Simulation summary

At the PBE+D3 level, HgBa₂Ca₂Cu₃O₈ (space group P4/mmm) (remark: doubtful: the average over energy may be far from the value at the Fermi level itself, and can even change the other way) shows a N(E) within ~0.4 eV of EF of 0.144 states/eV per atom.
At the RPBE level, Al₄NbC₄ (space group P3̄m1) shows a N(E) within ~0.4 eV of EF of 0.138 states/eV per atom.
At the rVV10 level, ZrSn3Te8 (space group P-3m1) shows a N(E) within ~0.4 eV of EF of 0.604 states/eV per atom.
According to DFT-PBE, PdRuNi₂Ge₂Si₂ (space group Pm) (at 20 GPa) has a N(E) within ~0.4 eV of EF of 0.238 states/eV per atom.
According to DFT-r2SCAN, HfZrNb2O8 (space group Amm2) (-2% biaxial strain in the (001) plane) (remark: doubtful: the average over energy may be far from the value at the Fermi level itself, and can even change the other way) has a N(E) within ~0.4 eV of EF of 0.585 states/eV per atom.
According to DFT-PBE, YSc₂N₃ (space group C2/m) (-0.75% uniaxial strain along [010]) has a N(E) within ~0.4 eV of EF of 0.039 states/eV per atom.
According to DFT-PBEsol, Pd₈Ge₃Si (space group Pmm2) (at 4 GPa) has a N(E) within ~0.4 eV of EF of 0.439 states/eV per atom.
At the DFT-r2SCAN level, MnB2 (space group P6/mmm) shows a N(E) within ~0.4 eV of EF of 0.105 states/eV per atom and a highest spin magnetic moment among all atomic sites of 2.958 μB. Experiment gives it an ordered moment of 2.6 μB (powder, for Mn, neutron diffraction).
At the PBE+D3(BJ) level, TaW2MoSe8 (space group P-6m2) shows a N(E) within ~0.4 eV of EF of 0.201 states/eV per atom.
At the DFT-PBEsol level, ScSbGa₄Al₂N₈ (space group I4̄m2) shows a N(E) within ~0.4 eV of EF of 0.165 states/eV per atom.
According to DFT-PBE, SnGeSi₄As₈ (space group Pm) has a N(E) within ~0.4 eV of EF of 0.267 states/eV per atom.
According to vdW-DF-cx, Mo₆C₅ (space group C2/m) (+3% uniaxial strain along [100], other dimensions held) has a N(E) within ~0.4 eV of EF of 0.600 states/eV per atom.
According to DFT-PBE, CoPt₄Ni₃Si₈ (space group Pm) (+2.4% uniaxial strain along [001], other dimensions held) has a N(E) within ~0.4 eV of EF of 0.298 states/eV per atom, a ΔE vs. the undeformed cell of 6.109 meV/atom and a uniaxial normal stress (compression negative) of 5.846 GPa.
At the WC level, Hf₃V₃Al₆C₁₀ (space group P3̄m1) shows a N(E) within ~0.4 eV of EF of 0.230 states/eV per atom.
According to WC, Ta₂NbC₃ (space group Ima2) has a N(E) within ~0.4 eV of EF of 0.578 states/eV per atom.
According to DFT-PBEsol, Ba₂Mn₂Sb₂O (space group P6₃/mmc) (+1% biaxial strain in the (0001) plane) has a N(E) within ~0.4 eV of EF of 0.472 states/eV per atom, a DOS spin polarization near EF of -44.19 %, a highest spin magnetic moment among all atomic sites of 4.065 μB, a ΔE vs. the undeformed cell of 1.529 meV/atom and a half-trace of the in-plane stress tensor (compression negative) of 1.007 GPa.
According to DFT-PBE, TaNiSi2 (space group Pmm2) has a N(E) within ~0.4 eV of EF of 0.419 states/eV per atom.
According to PBE+rVV10L, YFeNi₄O₈ (space group F4̄3m) has a N(E) within ~0.4 eV of EF of 0.408 states/eV per atom, a DOS spin polarization near EF of 84.86 % and a highest spin magnetic moment among all atomic sites of 3.515 μB.
At the DFT-r2SCAN level, NiCuIn (space group P3m1) shows a N(E) within ~0.4 eV of EF of 0.488 states/eV per atom.
According to revPBE, Cr2MoO9 (space group P4/mmm) (remark: doubtful) has a N(E) within ~0.4 eV of EF of 0.429 states/eV per atom and a DOS spin polarization near EF of -25.76 %.
At the LAK level, Nb₃MoS₅Se₃ (space group Pm) (remark: doubtful) shows a N(E) within ~0.4 eV of EF of 0.584 states/eV per atom.
According to PBE+D2, SrRuO₃ (monostrontium ruthenate) (space group Pnma) has a N(E) within ~0.4 eV of EF of 0.850 states/eV per atom.
According to r²SCAN+rVV10, ZrTi6N7 (space group R-3m) has a N(E) within ~0.4 eV of EF of 0.402 states/eV per atom.
According to DFT (LDA), CoO (space group R-3m) has a N(E) within ~0.4 eV of EF of 0.891 states/eV per atom and a highest spin magnetic moment among all atomic sites of 2.201 μB. Measurements on CoO (NaCl type) find an ordered moment of 3.8 μB (for Co, low temperature, type 2 structure, moment 11.5 deg from [001], neutron diffraction).
At the DFT-r2SCAN level, Ge₄Si₅C₅ (space group Cm) (-2.4% uniaxial strain along [100]) shows a N(E) within ~0.4 eV of EF of 0.091 states/eV per atom, a ΔE vs. the undeformed cell of 5.731 meV/atom and a uniaxial normal stress (compression negative) of -5.614 GPa.
According to rev-vdW-DF2, W₂NCl₈ (space group P1̄) (-1% biaxial strain in the (001) plane) (remark: doubtful) has a N(E) within ~0.4 eV of EF of 0.420 states/eV per atom.
At the DFT-r2SCAN level, Pd₂Te₂SeS (space group P3m1) (P3m1 order with 38% unlike pairs) shows a N(E) within ~0.4 eV of EF of 0.434 states/eV per atom.
According to r²SCAN+rVV10, VMo₃S₈ (space group Imm2) (remark: doubtful) has a N(E) within ~0.4 eV of EF of 0.230 states/eV per atom.
At the DFT-PBE level, Mn₃Cr₃O₈ (space group R3̄m) (remark: not the ground state) shows a N(E) within ~0.4 eV of EF of 0.213 states/eV per atom, a DOS spin polarization near EF of 74.27 % and a highest spin magnetic moment among all atomic sites of 3.869 μB.
At the DFT-PBE level, OsFe3B8 (space group Amm2) shows a N(E) within ~0.4 eV of EF of 0.338 states/eV per atom.
According to optB88-vdW, HfTi3AlN3 (space group P-6m2) has a N(E) within ~0.4 eV of EF of 0.307 states/eV per atom.
At the DFT (LDA) level, Ru₂CoPtSi₈ (space group P2/m) shows a N(E) within ~0.4 eV of EF of 0.409 states/eV per atom.